Computed values

Formula; Space group; lab value; Theory; Result
Ag2Zr(PO4)2; P-3; -; r²SCAN; "band gap pressure coefficient 24.0 meV/GPa; computed volume deformation potential of the band gap aV -1.64 eV; computed derivative of the smallest direct gap with respect to ln V -1.93 eV; inverse volume compressibility 68.3 GPa"
C28H22N4O2; P-1, No. 2; -; r2SCAN+rVV10; "band gap pressure coefficient -89.6 meV/GPa; computed volume deformation potential of the band gap aV 1.04 eV; computed derivative of the smallest direct gap with respect to ln V 1.07 eV; inverse volume compressibility 11.6 GPa"
calcium tantalum vanadium oxide Ca2TaVO6; P-1, No. 2; -; r2SCAN+U; "band gap pressure coefficient -12.5 meV/GPa; computed volume deformation potential of the band gap aV 2.24 eV; computed derivative of the smallest direct gap with respect to ln V 2.12 eV; d ln μ/d ln V of the magnetic moment μ 0.26; inverse volume compressibility 178 GPa"
BaTeSe3; Pnma; -; r2SCAN+rVV10; "band gap pressure coefficient -61.2 meV/GPa; computed volume deformation potential of the band gap aV 1.74 eV; computed derivative of the smallest direct gap with respect to ln V 1.03 eV; inverse volume compressibility 28.4 GPa"
strontium silver fluoride SrAg2F6; P21/m, No. 11; -; r²SCAN; "band gap pressure coefficient -40.0 meV/GPa; computed volume deformation potential of the band gap aV 1.73 eV; computed derivative of the smallest direct gap with respect to ln V 0.76 eV; d ln μ/d ln V of the magnetic moment μ 0.22; inverse volume compressibility 43.3 GPa"
NiTeO3; Pnma, No. 62; -; r2SCAN+U; "band gap pressure coefficient 2.8 meV/GPa; computed volume deformation potential of the band gap aV -0.32 eV; computed derivative of the smallest direct gap with respect to ln V -0.64 eV; d ln μ/d ln V of the magnetic moment μ 0.07; inverse volume compressibility 114 GPa"
cesium cerium copper sulfide CsCeCuS3; Cmcm, No. 63; -; r2SCAN+rVV10; "band gap pressure coefficient 29.2 meV/GPa; computed volume deformation potential of the band gap aV -1.01 eV; computed derivative of the smallest direct gap with respect to ln V -1.01 eV; inverse volume compressibility 34.6 GPa"
potassium manganese fluoride KMnF3; Pnma, No. 62; KMnF3 (Pm-3m): bulk modulus = 64.9 GPa (adiabatic); r2SCAN+U; "band gap pressure coefficient 5.7 meV/GPa; computed volume deformation potential of the band gap aV -0.37 eV; computed derivative of the smallest direct gap with respect to ln V -0.64 eV; d ln μ/d ln V of the magnetic moment μ 0.06; inverse volume compressibility 65.4 GPa"